First-principles data

La2RhPd3Sb4 (space group P-4m2)
functional: r2SCAN
perceptual lightness L*: 75
CIELAB a*: -1
CIELAB b* (+ yellow, − blue): 6
colour coordinate C* (CIELAB): 6

Pu2CuSi2 (space group C2/m, no. 12)
functional: r2SCAN
magnetization: 1.32 T
spin polarization P at the Fermi energy: 82 %

C9H7N3OS (space group P-1)
functional: r2SCAN+rVV10
electron effective mass for density of states calculations: 8.4 m_e
effective conduction band density of states (300 K): 6.1e+20 cm⁻³
energy offset of the second conduction band from the first: 0.12 eV
hole effective mass: 7.6 m_e
valence band DOS mass: 7.0 m_e
valence-band effective DOS at 300 K: 4.7e+20 cm⁻³

La5Cu2In (space group I4/mcm)
functional: r2SCAN
shortest Cu–Cu distance: 2.96 angstrom
shortest La–Cu distance: 3.06 angstrom
shortest La–In distance: 3.40 angstrom

Zr5Au3S (space group P63/mcm, no. 193)
functional: r2SCAN
fractional change in magnetic moment per fractional change in volume: 2.20
inverse volume compressibility: 138 GPa

C11H13NO3S (space group P-1, no. 2)
functional: r2SCAN+rVV10
number of electrons in occupied 2p states per N atom: 3.7
band center ε_2p − E_VBM of occupied N states: -4.76 eV
number of electrons in occupied 3p states per S atom: 1.7
band center ε_3p − E_VBM of occupied S states: -7.03 eV

Ba2OsH6 (space group Fm-3m, no. 225)
functional: r2SCAN
number of electrons in occupied 5p states per Ba atom: 6.0
band center ε_5p − E_VBM of occupied Ba states: -12.56 eV
number of electrons in occupied 5d states per Os atom: 7.5
band center ε_5d − E_VBM of occupied Os states: -1.14 eV
number of electrons in occupied 1s states per H atom: 1.3
band center ε_1s − E_VBM of occupied H states: -3.23 eV

Ta3Nb (space group P4/mmm, no. 123)
functional: r2SCAN
N(EF) with SOC: 1.31 per eV per atom
cohesive energy Ec including the spin-orbit interaction: 7.22 eV per atom

Zn3In2Ga4 (space group Fmmm, no. 69)
functional: r2SCAN
imaginary part of the interband dielectric function at 0.5 eV: 197
imaginary part of the interband dielectric function at 0.75 eV: 149
imaginary part of the interband dielectric function at 1 eV: 97
imaginary part of the interband dielectric function at 1.25 eV: 66
imaginary part of the interband dielectric function at 1.5 eV: 41
imaginary part of the interband dielectric function at 2 eV: 22

C12H24MnN10O10 (space group P-1, no. 2)
functional: HSE06
computed direct band gap: 3.86 eV

Hg2Co3O8 (space group P-1)
functional: r2SCAN+U
electron effective mass: 3.10 m_e

K3Zn2PdF9 (space group P-3m1, no. 164)
functional: HSE06
computed direct band gap: 3.84 eV

barium ditelluride (space group Pnma, no. 62)
functional: r2SCAN+rVV10
formation energy: -1.43 eV per atom

MgAg3Au (space group Cmcm, no. 63)
functional: r2SCAN
plasma frequency: 6.88 eV
rms band velocity at the Fermi level: 11.0 ×10⁵ m/s
figure of merit ρ0λ: 12.0 ×10⁻¹⁶ Ω m²
minimum plasma frequency: 6.38 eV
largest principal plasma frequency: 7.23 eV
ρ0λ along the best axis: 11.0 ×10⁻¹⁶ Ω m²

Ca8Bi5S (space group I-4, no. 82)
functional: r2SCAN+rVV10
3d-projected local density of states at the Fermi level per eV per calcium atom: 0.21
6s-projected local density of states at the Fermi level per eV per bismuth atom: 0.003
6p-projected local density of states at the Fermi level per eV per bismuth atom: 0.86
3p-projected local density of states at the Fermi level per eV per sulfur atom: 0.049

nickel tungsten oxide (space group P2/c, no. 13)
functional: HSE06
maximum absolute local magnetic moment on Ni (atomic-sphere integration): 1.72 μB
expt.: ordered moment = 2.25 μB (for Ni, by neutron diffraction, on a single crystal)